Calculated properties

Formula; Symmetry; System; Functional; Remark; Result; experiment
MgCd2HgS4; P3m1; -; DFT-LDA; -; CBM effective mass 0.11 m_e; -
Na2AlH5; P4/mmm, No. 123; +1.2% biaxial strain in the (110) plane; HSE06 hybrid DFT; -; "strong optical absorption onset E_onset at 10 μm⁻¹ 5.855 eV; reflectivity at 589 nm 6.601 %; n(589 nm) 1.692; optical constant k at λ = 589 nm 0.000; n(193 nm) 2.315; optical constant k at λ = 193 nm 0.583"; -
MnS2; Fmm2; -; r²SCAN+D3(BJ); -; heat of formation -0.6 eV atom⁻¹; MnS2 (Pa-3): formation enthalpy = -210 kJ/mol, or -0.72 eV/atom (298 K, thermochemical tables)
Pb3Be3S2Se4; Cm; +1.5% uniaxial strain along [010]; r2SCAN meta-GGA; -; cell volume per atom 25 Å^3/atom; -
Rb2NaCoH6; P-3m1, No. 164; -; DFT (PBEsol); -; cell volume per atom 16 Å^3/atom; -
sulvanite NbCu3Te4; P-43m, No. 215; -; HSE06 hybrid DFT; doubtful: it includes the strain energy of another functional's geometry; heat of formation -0.4 eV atom⁻¹; -
ScMnC2; P4/nmm, No. 129; -; PET-OMat-S (machine-learned potential); without LO-TO splitting; highest phonon wavenumber at q = 0 (without LO–TO splitting) 1211 cm^-1; -
NiAgRh5; R3m, No. 160; -; PET-OMat-S (machine-learned potential); -; lowest zone-centre optic mode frequency (negative when imaginary) 53.62 cm^-1; -